compound, space group, system, functional, remark, theoretical band gap [eV], measured
tetragonal RuDyAsO, P4/nmm, -, HSE06, -, 0.00, -
cubic VGaBa2O6, Fm-3m, -, DSH, -, 3.60, -
tetragonal Cd4CsP2As, P4/mmm, -, PBEsol+D3(BJ), -, 0.32, -
MgSc2GeO6, P-3m1, +1.6% biaxial strain in the (0001) plane, HSE06, -, 0.62, -
cubic SnZrBa2O6, Fm-3m, at 4 GPa, DD-RSH-CAM, -, 7.47, "BaZr0.5Sn0.5O3 (alloy, Pm-3m) at ambient pressure: band gap 4.2 eV (UV-vis diffuse reflectance at room temperature)"
monoclinic Sn3Pb3SeS5, Cm, -0.75% biaxial strain in the (100) plane, HSE06, -, 0.91, -
rhombohedral Al4InP5, R3m, -0.5% biaxial strain in the (0001) plane, GGA-PBEsol, -, 0.94, -
half-Heusler IrZrSb, -, "-3.6% biaxial strain in the (001) plane, other dimensions held", HSE03, -, 1.88, unstrained IrZrSb (F-43m): optical gap 1.9 eV (diffuse reflectance)
cubic LuLiRb2F6, Fm-3m, on the lattice of Rb2LiScF6, HSE06, -, 9.35, -
orthorhombic ZnMgNa2SbAs, Pmm2, -, MN12-L, -, 0.59, -
hexagonal TlIn2RbSe4, P-6m2, -2% biaxial strain in the (10-10) plane, HSE06, -, 1.20, -
orthorhombic Au5Ti, Cmmm, -, HSE06, -, 0.00, -
tetragonal PtV, P4/mmm, +1.5% biaxial strain in the (100) plane, HSE12s, -, 0.00, -
tetragonal ZnCaLi2Sb2, P-4m2, -, DSH, -, 1.27, -
CaPbF6, Fm-3m, -, HSE06, "doubtful: the k-points may have missed a band edge, or a crossing of bands", 5.97, -
monoclinic Zn2Au2CaBa, C2/m, -, HSE06, -, 0.00, -